Computed values

1. Ag3F5 in P21/m: r2SCAN maximum magnetic moment on an individual atom 0.40 μB, magnetization 0.00 T, magnetic energy difference ΔE = E<sub>other</sub> − E<sub>FM</sub> (lowest-energy other order) -35 meV per magnetic atom
2. monoclinic ZrV<sub>3</sub>O<sub>9</sub> in #9: r2SCAN+U (remark: the magnetic order is undecided) maximum magnetic moment on an individual atom 0.58 μB, magnetization 0.05 T, magnetic energy difference ΔE = E<sub>other</sub> − E<sub>FM</sub> (lowest-energy other order) 0.3 meV per magnetic atom
3. SrCoN in P42/mmc: r2SCAN maximum magnetic moment on an individual atom 1.43 μB, magnetization 0.00 T, Fermi-level spin polarization magnitude 0.00 %, magnetic energy difference ΔE = E<sub>other</sub> − E<sub>FM</sub> (lowest-energy other order) -303 meV per magnetic atom
4. PbSb2O6-type MnSb<sub>2</sub>O<sub>6</sub>: r2SCAN+U maximum magnetic moment on an individual atom 4.37 μB, magnetization 0.00 T, magnetic energy difference ΔE = E<sub>other</sub> − E<sub>FM</sub> (lowest-energy other order) -4 meV per magnetic atom; vs experimental value: saturation moment per atom = 0.5444 μB (powder, in a saturating field, 2.4 K, pulsed-field magnetisation up to 25 T); MnSb2O6 (P321): ordered moment = 4.12 μB (for Mn, 6 K, neutron powder diffraction)
5. triclinic LiNb<sub>2</sub>O<sub>5</sub> in #1: r2SCAN maximum magnetic moment on an individual atom 0.37 μB, magnetization 0.00 T
6. rhombohedral MnSiF<sub>6</sub> in #148: r2SCAN+U (remark: the magnetic order is undecided) maximum magnetic moment on an individual atom 4.30 μB, magnetization 0.00 T, magnetic energy difference ΔE = E<sub>other</sub> − E<sub>FM</sub> (lowest-energy other order) 0.0 meV per magnetic atom
7. Ba4Nd2Cu6O13 in Fmmm: r2SCAN (remark: 4f moments left out) maximum magnetic moment on an individual atom 0.50 μB, magnetization 0.00 T, magnetic energy difference ΔE = E<sub>other</sub> − E<sub>FM</sub> (lowest-energy other order) -65 meV per magnetic atom
8. KNiH3 in P63/mmc: r2SCAN maximum magnetic moment on an individual atom 0.79 μB, magnetization 0.00 T, magnetic energy difference ΔE = E<sub>other</sub> − E<sub>FM</sub> (lowest-energy other order) -101 meV per magnetic atom
9. monoclinic Mn<sub>4</sub>Fe<sub>2</sub>Ga<sub>3</sub> in #12: r2SCAN maximum magnetic moment on an individual atom 3.69 μB, magnetization 0.59 T, Fermi-level spin polarization magnitude 24 %, magnetic energy difference ΔE = E<sub>other</sub> − E<sub>FM</sub> (lowest-energy other order) -50 meV per magnetic atom
10. tetragonal Ba<sub>2</sub>ScO<sub>4</sub> in #139: r2SCAN (remark: the magnetic order is undecided) maximum magnetic moment on an individual atom 0.29 μB, magnetization 0.10 T, Fermi-level spin polarization magnitude 100 %, magnetic energy difference ΔE = E<sub>other</sub> − E<sub>FM</sub> (lowest-energy other order) 5 meV per magnetic atom
11. monoclinic LiMoP<sub>2</sub>O<sub>7</sub> in #4: r2SCAN+U (remark: the magnetic order is undecided) maximum magnetic moment on an individual atom 1.77 μB, magnetization 0.25 T, magnetic energy difference ΔE = E<sub>other</sub> − E<sub>FM</sub> (lowest-energy other order) -1 meV per magnetic atom
12. tetragonal NdCr<sub>4</sub>Al<sub>8</sub> in #139: r2SCAN (remark: 4f moments left out) maximum magnetic moment on an individual atom 2.97 μB, magnetization 0.00 T, Fermi-level spin polarization magnitude 0.00 %, magnetic energy difference ΔE = E<sub>other</sub> − E<sub>FM</sub> (lowest-energy other order) -407 meV per magnetic atom